DFT results

We ran LDA on IrPt3Si4 (Cm) (remark: doubtful: it includes the strain energy of another functional's geometry) and found that its formation energy is -0.77 eV per atom. When tetragonal lithium indium oxide is calculated with r2SCAN, the theoretical E_gap is 2.56 eV. Measurements on it find an optical gap of 4.0 eV (from a Tauc plot, at an unstated temperature, by diffuse reflectance, on a powder). We ran PBE+D3(BJ) on NbS2 (P63/mmc) and found that its formation energy is -1.18 eV per atom. In experiments on NbS2 (phase not stated), the formation enthalpy is -356 kJ/mol (298.15 K). When a neutral P vacancy in NbP (I41md) (36-atom cell, P-rich) is calculated with WC (remark: doubtful: it includes the strain energy of another functional's geometry), the defect formation energy is 4.28 eV. When Ta2YLaO8 (P2) is calculated with PBEsol, the lattice parameter a is 5.198 Å, the length of lattice vector b is 5.555 Å and the length of lattice vector c is 5.379 Å. We ran r2SCAN on Li2HCl (11-20) (R-3m) (5.0 Å thin film) and found that its E_vac − E_VBM is 5.35 eV. We ran PBE on Ni2CoSi6 (10-10) (P-3m1) (13.2 Å thin film) (remark: doubtful) and found that its density of electronic states g(E) within roughly 0.2 eV on either side of the Fermi level is 0.316 states/eV per atom. We ran r2SCAN on ZrHfGe2O8 (I-4) and found that its theoretical largest energy gap near the Fermi level is 4.495 eV and its theoretical HOMO-LUMO gap is 4.495 eV. When S substituting for N (next to 1 Ge and 2 Si) in GeSi5N8 (I-4) (12.5% S) is calculated with revPBE, the theoretical largest energy gap near the Fermi level is 0.671 eV and the theoretical HOMO-LUMO gap is 0.000 eV. We ran PBE on a neutral N-on-P antisite defect in Al2NP (P3m1) (calculated in a cell of 72 atoms) and found that its mean outward displacement of first-shell atoms from the defect site is -0.303 Å and its largest displacement of a host atom is 0.363 Å. We ran PBE on ordered Hf0.5Ti0.5O2 (P21) and found that its theoretical E_gap is 2.48 eV. Measurements on Hf0.5Ti0.5O2 (orthorhombic, Pbcn) find an optical gap of 3.42 eV (film, annealed, indirect allowed transition, XPS Hf:Ti 0.38:0.62, optical absorption). We ran PBEsol on a slab cut parallel to the (10-10) plane of GaTi2 (thickness ~8 Å, Tl replacing the outermost Ga atoms) and found that its avg. NN distance r_NN is 2.568 Å, its thickness t measured between outermost atomic centres is 7.132 Å and its nearest-neighbour distance from a substitution site to the rest of the slab is 2.715 Å. We ran LDA on a neutral H interstitial in silica (SiO2) (P1) (calculated in a cell of 24 atoms) and found that its net spin magnetisation per cell is 1 μB and its largest on-site spin moment is 0.355 μB. When SnCoRu2 (110) (Fm-3m) (6.5 Å thin film) is calculated with r2SCAN (remark: doubtful), the electron work function is 4.54 eV. We ran PBEsol on an isolated sheet of HfSSe (C2/m) (5-layer stack) and found that its CBM depth below vacuum is 5.24 eV. We ran PBE on the (001) surface of GeSiO4 (P2/c) (9.3 Å film) and found that its E_vac − E_VBM is 7.44 eV.